Simulation summary

MACE-MPA-0+D3(BJ) (machine-learned potential) run on Cd₃Mg₃S₅Se (No. 156), Se(S)× center (site 2 of 5), 36-atom host supercell, chemical potentials taken from the elemental phases finished: formation enthalpy = 0.36 eV
revPBE+D3(BJ) run on ordered LiGa₀.₅Al₀.₅O₂ (No. 12) finished: electron effective mass = 0.49 mₑ
rev-vdW-DF2 run on CdBaSbF(100) surface (No. 129), film 7.0 angstroms in thickness (remark: doubtful: it includes the strain energy of another functional's geometry) finished: surface energy = 0.64 J/m^2
PBE run on ordered In₀.₂₅Al₀.₇₅N (No. 156), v(N)× center (site 3 of 4), 32 atoms per supercell (remark: doubtful) finished: M_tot per cell = 0.499 μ_B, maximum local spin moment = 0.018 μ_B
PBE run on IGZO (No. 160), Sb(Zn) center, 1 of 4 replaced finished: a = 3.393 angstrom, unit-cell edge length c = 26.89 angstrom, average nearest-neighbor distance at the 4-coordinate dopant site = 2.208 angstrom, relative variation of the volume per atom = 4.835 %
PET-OMAD-S (machine-learned potential) run on ordered NbW₀.₅Mo₀.₅(010) surface (No. 35), film 6.9 angstroms in thickness finished: surface energy = 2.71 J/m^2
r2SCAN+D4 run on AuSb2 (Pa-3), (001) surface, 6.8 Å film (remark: doubtful: it includes the strain energy of another functional's geometry) finished: surface energy = 0.60 J/m^2
r2SCAN run on carbon (No. 227), P(C) center, 1 of 32 replaced (remark: doubtful) finished: substitution energy E_sub = 6.24 eV
SevenNet-0 (machine-learned potential) run on ordered Ta₀.₅Nb₀.₅C(112̄0) surface (No. 187), film 9.1 angstroms in thickness finished: surface energy = 2.30 J/m^2
PBE run on rock salt yttrium monoxide(001) surface, film 7.2 angstroms in thickness finished: mean nearest-neighbour distance = 2.384 angstrom, film thickness (nucleus to nucleus) = 4.920 angstrom, shortest interatomic distance d_min = 2.356 angstrom
LDA run on MoWTa (No. 107), v(Ta)× center, 27 atoms per supercell finished: density of states N(E) averaged over approximately EF ± 0.4 eV = 0.649 states/eV per atom
LDA run on chromium(VI) oxide (No. 40), P(O) center (site 3 of 3), 16.7% P-doped, under -1.2% (001) epitaxial strain finished: calculated HOMO-LUMO gap = 0.000 eV
MS2 run on GaS (P63mc), sheet, 2 layers (remark: doubtful) finished: reciprocal of the direction-averaged inverse hole effective mass = 4.858 mₑ
r2SCAN+D3(BJ) run on WNbS₄ (No. 187), v(Nb)× center, 24-atom host supercell, chemical potentials taken from the elemental phases (remark: doubtful: it includes the strain energy of another functional's geometry) finished: formation enthalpy = 5.92 eV
r2SCAN+D4 run on ordered HgS₀.₅Te₀.₅(112̄0) surface (No. 160), film 8.8 angstroms in thickness finished: IP = 5.39 eV
PBEsol run on palladium(111) surface, film 13.7 angstroms in thickness finished: density of states N(E) averaged over approximately EF ± 0.2 eV = 2.340 states/eV per atom
r2SCAN run on yttria (No. 167), v(Y)× center, 30 atoms per supercell finished: M_tot per cell = 3 μ_B, maximum local spin moment = 0.362 μ_B
PBEsol run on ordered Ba₀.₅Sr₀.₅Si₂ (No. 10), Ge(Si) center (site 1 of 2), 1 of 16 replaced finished: substitution energy E_sub = -0.13 eV
PBEsol run on cubic strontium fluoride (No. 225), Ag(Sr) center, 1 of 8 replaced finished: substitution energy E_sub = 9.36 eV
LAK run on Sn3PbSSe2Te (Pmmm) finished: V/N = 30.4 Å³ per atom
PBEsol run on AlInScN₃ (No. 156) finished: total (electronic + ionic) dielectric constant = 33.2
LDA run on Mo₃TiC₂N₂ (No. 164), O(C) center, with 25% oxygen finished: density of states N(E) averaged over approximately EF ± 0.4 eV = 0.415 states/eV per atom
r2SCAN run on hcp osmium, v(Os)× center, +1.5% biaxial strain in the (0001) plane, 36-atom supercell finished: density of states N(E) averaged over approximately EF ± 0.4 eV = 0.621 states/eV per atom
LDA run on HfSSe (No. 8), sheet, 1 layer thick (remark: doubtful) finished: IP = 6.04 eV
PET-MAD-S 1.6 (machine-learned potential) run on SnCuAg(001) surface (No. 139), film 19.2 angstroms in thickness finished: surface energy = 0.56 J/m^2
PET-OMat-S (machine-learned potential) run on WSiC2 (P3m1), As substituting for C (next to 4 Si), under -0.5% of biaxial strain in the (0001) plane (on the ordered crystal's own axes), 1 in 16 finished: substitution energy E_sub = 2.48 eV
PBEsol run on BaTaSbO6 (P312), (11-20) surface, 5.4 Å film finished: surface energy = 0.85 J/m^2
PBE+D3 run on ordered ZnSn₀.₅Ge₀.₅O₃ (No. 146) finished: calculated energy gap = 1.61 eV
CHGNet 0.3.0+D3(BJ) (machine-learned potential) run on hawleyite (cadmium sulphide) finished: G_VRH = 19.93 GPa, Young's modulus (Voigt–Reuss–Hill average) = 53.81 GPa, elastic stiffness constant C11 = 80.47 GPa, elastic stiffness constant C12 = 49.48 GPa, elastic stiffness constant C44 = 23.58 GPa, Hill-averaged Poisson ratio = 0.350; vs measured: CdS (P63mc): Young's modulus = 45 GPa, Poisson's ratio = 0.364 (isotropic average of measured elastic constants); CdS (hexagonal, P63mc): shear modulus = 15 GPa (293 K, polycrystal average from single-crystal data)
PBEsol run on LaNiBN (P4/nmm), (001) surface, 22.1 Å film finished: mean nearest-neighbour distance = 1.890 angstrom, film thickness (nucleus to nucleus) = 19.74 angstrom, shortest interatomic distance d_min = 1.443 angstrom
HSE06@PBE run on tantala(010) surface (No. 65), film 6.6 angstroms in thickness finished: calculated minimum vertical band gap = 4.743 eV; vs measured: bulk Ta2O5 (Amm2): band gap = 4.0 eV (powder, diffuse reflectance)
PBE+D3(BJ) run on hcp K (P63/mmc), (0001) surface, 3.9 Å film (remark: doubtful: it includes the strain energy of another functional's geometry) finished: surface energy = 0.13 J/m^2; vs measured: K (Im-3m): mean surface energy = 0.12 J/m²